Simulation summary

orthorhombic WV2TaC4 in Pmm2
functional: GGA-PBEsol
ΔH_f: -0.39 eV atom⁻¹

monoclinic Sn5Se7 in C2/m
functional: SevenNet-l3i5 (machine-learned potential)
ΔH_f: -0.37 eV atom⁻¹

cubic Li2PdGa in F-43m
functional: r²SCAN
ΔH_f: -0.54 eV atom⁻¹

V2MoAu in P4/nmm
functional: MACE-MPA-0 (machine-learned potential)
ΔH_f: -0.07 eV atom⁻¹

Ti2Pt2SnSi in P-4m2
functional: r²SCAN
ΔH_f: -0.98 eV atom⁻¹

monoclinic Ga4AlP2Bi2Sb in Cm
functional: r²SCAN
ΔH_f: -0.22 eV atom⁻¹

orthorhombic ScZr4Tl in Cmmm
functional: r²SCAN
ΔH_f: -0.13 eV atom⁻¹

hexagonal copper silver sulfide in P6_3/mmc
functional: HSE
ΔH_f: -0.16 eV atom⁻¹

orthorhombic NbWTi2Si4 in Pmm2
functional: GGA-PBEsol
ΔH_f: -0.41 eV atom⁻¹

Mo2O2I7Br in P1
functional: rVV10
ΔH_f: -0.98 eV atom⁻¹

tetragonal PtNi2Si in I4/mcm
functional: SCAN
remark: doubtful: it includes the strain energy of another functional's geometry
ΔH_f: -0.58 eV atom⁻¹

orthorhombic Ti4Ru3Ag in Pmmm
functional: PET-OMat-S (machine-learned potential)
ΔH_f: -0.47 eV atom⁻¹

rhombohedral Ag2SnCl6 in R-3
functional: vdW-DF3-opt1
ΔH_f: -0.89 eV atom⁻¹

Sc2GeSnO6 in R3
functional: SevenNet-0 (machine-learned potential)
ΔH_f: -2.40 eV atom⁻¹

monoclinic Ca6SeS4 in C2/m
functional: MACE-MPA-0+D3(BJ) (machine-learned potential)
ΔH_f: -2.02 eV atom⁻¹

monoclinic ordered Ba0.5Sr0.5O4 in C2
functional: MACE-MPA-0 (machine-learned potential)
ΔH_f: -1.30 eV atom⁻¹

orthorhombic Rb2LiBi in Cmcm
functional: SG4
ΔH_f: -0.36 eV atom⁻¹

trigonal Hf4PtS6Se4 in P3m1
functional: r2SCAN+D3(BJ)
ΔH_f: -1.50 eV atom⁻¹

HgSiS in Pmn21
functional: RPA@r2SCAN
remark: doubtful: it includes the strain energy of another functional's geometry
ΔH_f: -0.05 eV atom⁻¹

orthorhombic ordered Cd0.8Hg0.2Te in Imm2
functional: PET-MAD-S 1.6 (machine-learned potential)
ΔH_f: -0.51 eV atom⁻¹

rhombohedral gallium monosulfide in R3m
functional: HSE06+D3(BJ)
remark: doubtful: it includes the strain energy of another functional's geometry
ΔH_f: -0.83 eV atom⁻¹
experiment: GaS (P63/mmc): formation enthalpy = -210 kJ/mol (298 K)

tetragonal Hf3ScAg4 in I4mm
functional: AM05
remark: doubtful: it includes the strain energy of another functional's geometry
ΔH_f: -0.14 eV atom⁻¹

rhombohedral dichromium triselenide in R-3c
functional: PET-OMat-S (machine-learned potential)
ΔH_f: -0.51 eV atom⁻¹
experiment: Cr2Se3 (phase not stated): formation enthalpy = -268 kJ/mol (derived from transport rate data, chemical transport rates)

tetragonal SrPtGa3 in I4mm
functional: HSE
ΔH_f: -0.73 eV atom⁻¹